Simulation summary

BiTa2O6F (#74) by G0W0@r2SCAN => calculated Eg (G0W0) 4.06 eV
KScS2 (#166) by G0W0@r2SCAN => calculated Eg (G0W0) 3.51 eV
InSbS (#12) by G0W0@r2SCAN => calculated Eg (G0W0) 1.49 eV
Pb2WO5 (#12) by G0W0@r2SCAN => calculated Eg (G0W0) 4.54 eV; vs experimental value: optical gap 3.9 eV (at an unstated temperature, by ultraviolet and visible reflectance, on a powder)
Ga2SeS (P-3m1) by G0W0@r2SCAN => calculated Eg (G0W0) 2.60 eV
ScInN2 (Pmc21) by G0W0@r2SCAN => calculated Eg (G0W0) 2.78 eV
wurtzite cadmium(II) selenide by G0W0@r2SCAN => calculated Eg (G0W0) 1.78 eV; vs experimental value: band gap 1.74 eV (α, 298 K)
calcium metastannate (#63) by G0W0@r2SCAN => calculated Eg (G0W0) 4.99 eV; vs experimental value: CaSnO3 (Pnma): optical gap 4.44 eV (at an unstated temperature)
cesium aluminum bromide (#62), atoms: as cut by G0W0@r2SCAN => calculated Eg (G0W0) 7.36 eV
Zn3BeS4 (I-42m) by G0W0@r2SCAN => calculated Eg (G0W0) 4.47 eV
magnesium orthotellurate (#148) by G0W0@r2SCAN => calculated Eg (G0W0) 6.34 eV
W3MoSe8 (P-6m2) by G0W0@r2SCAN => calculated Eg (G0W0) 1.38 eV
calcium metaniobate (#225) by G0W0@r2SCAN => calculated Eg (G0W0) 3.00 eV
t-lanthanum orthovanadate by G0W0@r2SCAN => calculated Eg (G0W0) 5.22 eV; vs experimental value: LaVO4 (monoclinic monazite, P21/c): band gap 3.5 eV (powder)
RaSr3Ti4O12 (#229) by G0W0@r2SCAN => calculated Eg (G0W0) 3.53 eV